First-principles data

## C2MnO6 (No. 14), +2.4% biaxial strain in the (001) plane
r2SCAN+D3(BJ) results
remark: doubtful
unit cell dimension b: 6.874 Å
relative change in the (001) interplanar spacing: -2.155 %

## O2Si (No. 33), +3.6% uniaxial strain along [001]
DFT-PBEsol results
remark: doubtful
unit cell dimension b: 7.026 Å

## CuBiF4 (Cmmm), at 12 GPa
DFT-PBEsol results
unit cell dimension b: 6.718 Å
c lattice constant: 3.857 Å
mass density: 7.187 g/cm3
average distance from each atom to its closest neighbor: 2.028 Å
average distance from the Bi site to its 6 nearest neighbors: 2.247 Å

## AsNa (No. 19), at 1 GPa
DFT-PBEsol results
remark: doubtful: the cell may not be fully relaxed
unit cell dimension b: 6.093 Å
c lattice constant: 10.32 Å

## MoS3, 2D form, +0.75% uniaxial strain along a shortest lattice vector
DFT-PBE results
remark: doubtful: the cell may not be fully relaxed
unit cell dimension b: 6.717 Å
thickness excluding van der Waals radii: 6.993 Å
in-plane strain perpendicular to the loading direction: 0.646 %

## AuCuSn8 (No. 21), -2% uniaxial strain along [100]
DFT-PBEsol results
remark: doubtful: the k-mesh, or the interpolation on it, may be too coarse
unit cell dimension b: 11.82 Å
c lattice constant: 6.434 Å
mass density: 8.375 g/cm3
average distance from each atom to its closest neighbor: 2.771 Å
shortest bond length from Au to its first coordination sphere: 2.859 Å
distance from gold to the furthest atom in its first coordination sphere: 2.873 Å

## ordered GeS0.5Se0.5, 2D form
DFT-PBE results
remark: doubtful
unit cell dimension b: 4.393 Å

## HfNW (No. 65)
DFT-PBE results
remark: doubtful
unit cell dimension b: 7.687 Å

## O6V2Zn (No. 5), +0.75% biaxial strain in the (001) plane
DFT-PBEsol results
unit cell dimension b: 3.633 Å
c lattice constant: 6.710 Å
average distance from each atom to its closest neighbor: 1.735 Å
shortest bond length from Zn to its first coordination sphere: 1.911 Å

## As2CrKO7 (No. 5), -3% biaxial strain in the (001) plane
DFT-PBEsol results
unit cell dimension b: 8.129 Å

## FeNaO2 (No. 12)
DFT-PBEsol results
remark: doubtful
unit cell dimension b: 2.951 Å
average distance from each atom to its closest neighbor: 2.090 Å
shortest bond length from O to its first coordination sphere: 2.002 Å
distance from oxygen to the furthest atom in its first coordination sphere: 2.095 Å

## H2KNaS2 (No. 6)
DFT-PBE results
unit cell dimension b: 4.944 Å
c lattice constant: 6.330 Å
mass density: 1.633 g/cm3
average distance from each atom to its closest neighbor: 1.861 Å
interaxial angle β in the conventional cell: 99.99 degrees
shortest bond length from H to its first coordination sphere: 1.355 Å

## PdSSe (No. 29)
DFT-PBEsol results
remark: doubtful
unit cell dimension b: 7.408 Å

## SSe5 (No. 1)
r2SCAN+D3(BJ) results
unit cell dimension b: 6.503 Å
c lattice constant: 6.563 Å
mass density: 4.417 g/cm3
average distance from each atom to its closest neighbor: 2.303 Å
shortest bond length from S to its first coordination sphere: 2.229 Å
distance from sulfur to the furthest atom in its first coordination sphere: 2.234 Å

## BaFe2O8P2 (No. 2), +0.8% uniaxial strain along [010]
DFT-r2SCAN results
unit cell dimension b: 4.832 Å

## ordered Na0.5Li0.5C (No. 44), +3% biaxial strain in the (010) plane
DFT-PBE results
unit cell dimension b: 5.033 Å
c lattice constant: 6.153 Å
mass density: 1.390 g/cm3
average distance from each atom to its closest neighbor: 1.821 Å
relative change in the (010) interplanar spacing: -1.252 %

## BiNiSe3 (C2/m), at 4.5 GPa
rVV10 results
unit cell dimension b: 11.42 Å
c lattice constant: 6.300 Å
mass density: 7.418 g/cm3
average distance from each atom to its closest neighbor: 2.510 Å
average distance from the Bi site to its 5 nearest neighbors: 2.958 Å

## α-BiB3O6 (C2)
DFT-PBEsol results
remark: doubtful
unit cell dimension b: 5.214 Å
measured: a = 7.12, b = 4.995, c = 6.508 Å (four-circle X-ray diffraction, on the paper's own axes)

## AgInO (No. 67)
DFT-PBEsol results
remark: doubtful
unit cell dimension b: 8.656 Å

## YGaSe2H2 (Pmm2)
DFT-PBEsol results
remark: doubtful
unit cell dimension b: 3.889 Å
average distance from each atom to its closest neighbor: 2.241 Å

## GeS, 2D form
DFT-PBEsol results
remark: doubtful
unit cell dimension b: 4.025 Å

## orthorhombic HNaO, -4.5% uniaxial strain along [010]
DFT-PBE results
remark: doubtful
unit cell dimension b: 10.95 Å
measured: HNaO (Cmcm): b = 11.378 Å (294 K, X-ray diffraction, on the paper's own axes)

## F4GeMoN2 (No. 38)
PBE+D3(BJ) results
remark: doubtful
unit cell dimension b: 8.179 Å
c lattice constant: 5.020 Å

## orthorhombic GeSe, -4.5% uniaxial strain along [001]
rev-vdW-DF2 results
unit cell dimension b: 3.980 Å
c lattice constant: 4.174 Å
mass density: 5.410 g/cm3
average distance from each atom to its closest neighbor: 2.572 Å
shortest bond length from Ge to its first coordination sphere: 2.572 Å
distance from germanium to the furthest atom in its first coordination sphere: 2.641 Å
measured: GeSe (Pnma): a = 10.82, b = 3.85, c = 4.4 Å (diffraction, on the paper's own axes); unstrained GeSe (orthorhombic, Pnma): density = 5.52 g/cm³

## CuInO (No. 67)
DFT-PBEsol results
remark: doubtful
unit cell dimension b: 8.589 Å
c lattice constant: 3.923 Å
shortest bond length from In to its first coordination sphere: 2.321 Å
distance from indium to the furthest atom in its first coordination sphere: 2.321 Å

## IrW5 (No. 65), at 7.5 GPa
DFT-PBEsol results
remark: doubtful
unit cell dimension b: 12.95 Å

## FeIP (No. 31), -1% uniaxial strain along [010]
DFT-PBEsol results
remark: doubtful
unit cell dimension b: 5.054 Å
shortest bond length from I to its first coordination sphere: 2.564 Å
distance from iodine to the furthest atom in its first coordination sphere: 2.830 Å

## AuIrLi (No. 74)
DFT-PBEsol results
remark: doubtful
unit cell dimension b: 5.435 Å

## OSn (No. 31), -0.5% uniaxial strain along [001]
PBE+D3(BJ) results
remark: doubtful
unit cell dimension b: 5.730 Å
c lattice constant: 3.848 Å
distance from oxygen to the furthest atom in its first coordination sphere: 2.170 Å

## AuGaI4 (No. 12), at 3 GPa
PBE+D3(BJ) results
unit cell dimension b: 3.978 Å
mass density: 7.163 g/cm3
average distance from the Ga site to its 6 nearest neighbors: 2.804 Å

## AlB3N4 (No. 44)
PBE+D3(BJ) results
remark: doubtful
unit cell dimension b: 13.25 Å

## Hg2Te3Zn (No. 5), +1% biaxial strain in the (001) plane
DFT-PBE results
remark: doubtful
unit cell dimension b: 4.965 Å